Calculated properties

When CuPt-type In$_{0.5}$Al$_{0.5}$P is calculated with PBE+D3(BJ), the volume is 22.7 Å³ per atom.
We ran DFT (LDA) on A15 V$_3$Ge and found that its volume is 12.6 Å³ per atom. When it is measured, the volume is 13.65 Å³/atom (diffraction).
We ran DFT-PBEsol on GaAlNP (Pmm2) and found that its volume is 15.1 Å³ per atom.
When fcc Ir (Fm-3m, no. 225) is calculated with DFT (r2SCAN), the volume is 14.2 Å³ per atom. When Ir (Fm-3m) is measured, the volume is 14.15 Å³/atom (diffraction).
When CdZrO$_3$ (R-3, no. 148) is calculated with PET-OMAD-S (machine-learned potential), the volume is 13.1 Å³ per atom.
When NbTiN2 (P-6m2) is calculated with DFT-PBEsol, the volume is 9.9 Å³ per atom.
We ran DFT (r2SCAN) on Ti$_2$Ag (I4/mmm, no. 139) (+3% biaxial strain in the (001) plane) and found that its volume is 17.4 Å³ per atom.
We ran DFT-PBEsol on α-WC and found that its volume is 10.3 Å³ per atom. Experimentally, it has a volume of 10.38 Å³/atom (diffraction).
We ran DFT-PBEsol on PbSb$_2$O$_6$ (P-31m, no. 162) (at 12 GPa) and found that its volume is 13.2 Å³ per atom. Experiment gives PbSb2O6 (P-31m) at ambient pressure a volume of 14.54 Å³/atom (diffraction).
When Pd$_2$BC$_2$ (I4/mmm, no. 139) is calculated with DFT-PBEsol, the volume is 10.2 Å³ per atom.
We ran optB88-vdW on WMoC (I4$_1$md, no. 109) and found that its volume is 12.4 Å³ per atom.
We ran DFT (LDA) on MgZnSSe (P3m1) (-1% biaxial strain in the (0001) plane) and found that its volume is 21.5 Å³ per atom.